* FrTi2Cl7 (P21/m): r2SCAN+U+rVV10 largest sphere-integrated spin magnetic moment 0.79 μB, energy of the lowest competing magnetic order relative to the lowest altermagnetic order -5.2 meV per magnetic atom
* K5Co2O4 (P-1): DFT (r2SCAN) largest sphere-integrated spin magnetic moment 2.13 μB
* RbZnTiCl6 (C2): r2SCAN+U+rVV10 largest sphere-integrated spin magnetic moment 0.83 μB
* Sr3NiTc2O9 (P-3m1): r2SCAN+U largest sphere-integrated spin magnetic moment 1.71 μB
* V3Cu2 (I4/mmm): DFT (r2SCAN) largest sphere-integrated spin magnetic moment 1.24 μB
* RbMnP (P4/nmm): r2SCAN+rVV10 largest sphere-integrated spin magnetic moment 3.91 μB [lab value: ordered moment 3.87 μB (powder, for Mn, 12.5 K, neutron diffraction)]
* ScNb2Mn9 (C2/m): DFT (r2SCAN) largest sphere-integrated spin magnetic moment 3.41 μB
* LiBa3Ir2O9 (P63/mmc): DFT (r2SCAN) largest sphere-integrated spin magnetic moment 0.79 μB, energy of the lowest competing magnetic order relative to the lowest altermagnetic order -5.3 meV per magnetic atom
* YScIn2 (P4/mmm): DFT (r2SCAN) largest sphere-integrated spin magnetic moment 0.44 μB
* CsYbS2 (R-3m): r2SCAN+rVV10 largest sphere-integrated spin magnetic moment 0.77 μB
* SrCo3O6 (C2/m): r2SCAN+U largest sphere-integrated spin magnetic moment 1.04 μB
* MgAlVS4 (Imma): DFT (r2SCAN) largest sphere-integrated spin magnetic moment 1.74 μB, energy of the lowest competing magnetic order relative to the lowest altermagnetic order -3.7 meV per magnetic atom
* Zr3Mn2Ga (P4/mmm): DFT (r2SCAN) largest sphere-integrated spin magnetic moment 3.67 μB
* FeGeOTe (P4/nmm): DFT (r2SCAN) largest sphere-integrated spin magnetic moment 3.43 μB
* MoMn2PtN (P4/mmm): DFT (r2SCAN) largest sphere-integrated spin magnetic moment 3.21 μB, mean spin-splitting energy over the uppermost 1 eV of the occupied bands 0.274 eV, average spin splitting within 1 eV above the conduction band minimum 0.31 eV, energy of the lowest competing magnetic order relative to the lowest altermagnetic order 0.5 meV per magnetic atom
* NiAu3 (I4/mmm): DFT (r2SCAN) largest sphere-integrated spin magnetic moment 0.55 μB
* TaCoIrPt (Pmmm): DFT (r2SCAN) largest sphere-integrated spin magnetic moment 1.59 μB
* LaCr6S8 (R-3): DFT (r2SCAN) largest sphere-integrated spin magnetic moment 2.89 μB
* TiFe4Al3 (P4/mmm): DFT (r2SCAN) largest sphere-integrated spin magnetic moment 2.15 μB
* Cs3MoBr6 (P21/c): r2SCAN+U+rVV10 largest sphere-integrated spin magnetic moment 2.32 μB, mean spin-splitting energy over the uppermost 1 eV of the occupied bands 0.008 eV, average spin splitting within 1 eV above the conduction band minimum 0.014 eV, energy of the lowest competing magnetic order relative to the lowest altermagnetic order 0.1 meV per magnetic atom
* C15 ZrV2 (Fd-3m): DFT (r2SCAN) largest sphere-integrated spin magnetic moment 1.18 μB, mean spin-splitting energy over the uppermost 1 eV of the occupied bands 0.085 eV, average spin splitting within 1 eV above the conduction band minimum 0.11 eV, largest transport spin polarization 17 %, energy of the lowest competing magnetic order relative to the lowest altermagnetic order 0.4 meV per magnetic atom
* HgRuCl6 (C2/m): r2SCAN+rVV10 largest sphere-integrated spin magnetic moment 1.25 μB
* MnSn4Se5 (I4): r2SCAN+rVV10 largest sphere-integrated spin magnetic moment 4.39 μB
* CuTaO3F (P-1): r2SCAN+U largest sphere-integrated spin magnetic moment 0.74 μB
* Zr3Co2Ga3 (Cmcm): DFT (r2SCAN) largest sphere-integrated spin magnetic moment 1.10 μB, energy of the lowest competing magnetic order relative to the lowest altermagnetic order -52 meV per magnetic atom
* YFeGa3 (Pm-3m): DFT (r2SCAN) largest sphere-integrated spin magnetic moment 2.49 μB
* La2ScMg (Imm2): DFT (r2SCAN) largest sphere-integrated spin magnetic moment 0.17 μB
* Y2FeCo (R3m): r2SCAN+rVV10 largest sphere-integrated spin magnetic moment 1.88 μB
* V2WPt8 (C2/m): DFT (r2SCAN) largest sphere-integrated spin magnetic moment 1.30 μB
* Ti2MnRh9 (P4/mmm): DFT (r2SCAN) largest sphere-integrated spin magnetic moment 3.75 μB
* Cr2MnAl (Immm): DFT (r2SCAN) largest sphere-integrated spin magnetic moment 3.40 μB
* Mg2RuIr5B2 (P4/mbm): DFT (r2SCAN) largest sphere-integrated spin magnetic moment 1.44 μB, energy of the lowest competing magnetic order relative to the lowest altermagnetic order -100 meV per magnetic atom